* cubic LaAlO3 (space group Pm-3m), -1.2% isotropic strain within the (111) plane: PBEsol volume 11 Å³/atom; vs experimental value: unstrained LaAlO3 (Pm-3m): volume 11.11 Å³/atom (diffraction)
* theta-Al2O3 (space group C2/m), +3% biaxial strain in the (001) plane, other dimensions held: PBE energy relative to the unstrained cell 22.45 meV/atom, mean in-plane stress, positive in tension 11.81 GPa
* Th2AsO2I (space group P4mm): MACE-MPA-0 (machine-learned potential) energy of formation -2.6 eV/atom
* lead zirconium tin oxide Pb2ZrSnO6 (space group I4/m), under 16 GPa pressure: r2SCAN mean electron mass 0.31 m_e
* rock-salt NaBr (space group Fm-3m), ε_[001] = +3%, uniaxial: r²SCAN+rVV10 energy relative to the unstrained cell 2.089 meV/atom, uniaxial stress, positive in tension 1.133 GPa
* LiCuZr4S8 (space group F-43m): PBE (remark: doubtful) density of states within about 0.4 eV of the Fermi level 0.384 states/eV per atom
* SrHfMn2Ga10 intermetallic (space group Pmmm): PBEsol density of states within about 0.4 eV of the Fermi level 0.593 states/eV per atom
* hafnium titanium nitride Hf2Ti3N5 (space group C2/m): r2SCAN lattice constant a 10.24 Å, lattice constant b 3.093 Å, lattice constant c 7.549 Å, density 9.078 g/cm³, mean distance to the nearest neighbour 2.122 Å, β of the conventional cell 119.2 °
* CdInAlS4, sheet: PBE+D3(BJ) (remark: doubtful) ionization energy 5.3 eV
* indium aluminum antimonide InAlSb2 (space group Cm), +1.5% isotropic strain within the (010) plane: PBEsol (remark: doubtful: the gap is so narrow that the bands may be inverted) mean electron mass 0.03 m_e
* MgZnSi2O6 (space group C2/c), +1.5% [100]/[010] shear strain: r2SCAN (remark: doubtful) hole mass (harmonic mean over directions) 4.775 m_e
* InGa3Al2N6 (space group P-4m2), -1.5% biaxial strain in the (110) plane: LDA computed band gap 1.6 eV
* Ti3Al intermetallic (space group P63/mmc): r2SCAN volume 17 Å³/atom; vs experimental value: volume 16.72 Å³/atom (300 K, diffraction)
* VRh3 (space group Pm-3m), +2.4% uniaxial strain along [001], other dimensions held: LDA density of states within about 0.2 eV of the Fermi level 0.617 states/eV per atom, mean Fermi velocity 4.765 10⁵ m/s, energy relative to the unstrained cell 10.73 meV/atom, uniaxial stress, positive in tension 10.98 GPa
* indium gallium aluminum nitride In4GaAlN6 (space group P3m1), ε_[11-20] = -1%, uniaxial: LDA mean transverse strain 0.289 %
* magnesium zinc oxide Mg3ZnO4 (space group R-3m): PBEsol computed band gap 3.3 eV